Experimentally, unstrained AlAs (F-43m) has a volume of 22.67 Å³/atom (diffraction). At the GFN1-xTB (tight binding) level, rock-salt aluminum arsenide in Fm-3m (-1.5% equibiaxial strain in (001)) shows a volume per atom of 16 Å³/atom.
At the DFT (PBEsol) level, TiSi in Cmmm shows a volume per atom of 14 Å³/atom.
At the DFT (PBE) level, AlAs2In2P in Cm (P = 4 GPa) shows a volume per atom of 25 Å³/atom.
According to r²SCAN+D3(BJ), magnesium germanium nitride in R-3m has a volume per atom of 9 Å³/atom.
At the MACE-MPA-0 (machine-learned potential) level, As5Ga4In4Sb3 in P3m1 shows a volume per atom of 29 Å³/atom.
According to DFT (PBE), AlGa2P2Sb in Imm2 has a volume per atom of 24 Å³/atom.
In the lab, H2O (I41/amd) shows a volume of 6.20 Å³/atom (diffraction). According to PBE+D3(BJ), ice VIII (water) has a volume per atom of 6 Å³/atom.
According to revPBE, Na2NbNO6 in R32 has a volume per atom of 17 Å³/atom.
As measured, LaNiO3 (R-3c) has a volume of 11.25 Å³/atom (diffraction). According to DFT (r2SCAN), LaNiO3 in Pm-3m has a volume per atom of 11 Å³/atom.
According to DFT (PBEsol), CN4Ta2W3 in Amm2 (under uniaxial strain of -0.5% in the [001] direction) has a volume per atom of 10 Å³/atom.
According to PBEsol+D3(BJ), AlIn2N3 in Cmc2_1 (P = 10 GPa) has a volume per atom of 13 Å³/atom.
At the revPBE level, TiW2 in I4/mmm shows a volume per atom of 16 Å³/atom.